Calculated properties

When neutral antisite Au on the Sb sublattice in BaAuSb in P63/mmc, #194 (24-atom cell) is calculated with r2SCAN0 (remark: doubtful), the calculated widest gap in the density of states around EF is 0.659 eV and the calculated energy of the lowest unoccupied state relative to the highest occupied state is 0.659 eV.
When Cu-site Ag in BaCuN in P42/mmc, #131 (1 in 8) is calculated with r2SCAN, the calculated energy of the lowest unoccupied state relative to the highest occupied state is 0.000 eV.
When a neutral Ba vacancy defect (7-fold site) in Ba2CdSb2 in Cmc21, #36 (30-atom cell) is calculated with r2SCAN, the calculated widest gap in the density of states around EF is 0.841 eV and the calculated energy of the lowest unoccupied state relative to the highest occupied state is 0.000 eV.
When Li-site Pt (10-fold site) in Li4OBr2 in I4/mmm, #139 (1 in 36) is calculated with PBEsol, the total magnetization of the cell is 1 Bohr magnetons and the largest local magnetic moment (spin contribution) is 0.455 Bohr magnetons.
We ran r2SCAN+SOC on ordered Sn0.4Si0.6 in Cm, #8 (remark: doubtful: the average over energy may be far from the value at the Fermi level itself, and can even change the other way) and found that its electronic DOS in a window of about ±0.4 eV centered on the Fermi energy is 0.064 states/eV per atom.
We ran r2SCAN+SOC on Ta7Ni6 in R-3m, #166 and found that its electronic DOS in a window of about ±0.4 eV centered on the Fermi energy is 0.892 states/eV per atom.
When a sheet of SnO2 in P-3m1 (2 layers) is calculated with rev-vdW-DF2, the VBM depth below vacuum is 8.50 eV. Experiment gives SnO2 (rutile, P42/mnm) an ionisation energy of 8.5 eV.
When Bi-site Sb (site 2 of 2) in SrBi2HfO6 in R3, #146 (1 in 6) is calculated with HSE06, the calculated widest gap in the density of states around EF is 4.082 eV and the calculated energy of the lowest unoccupied state relative to the highest occupied state is 4.082 eV.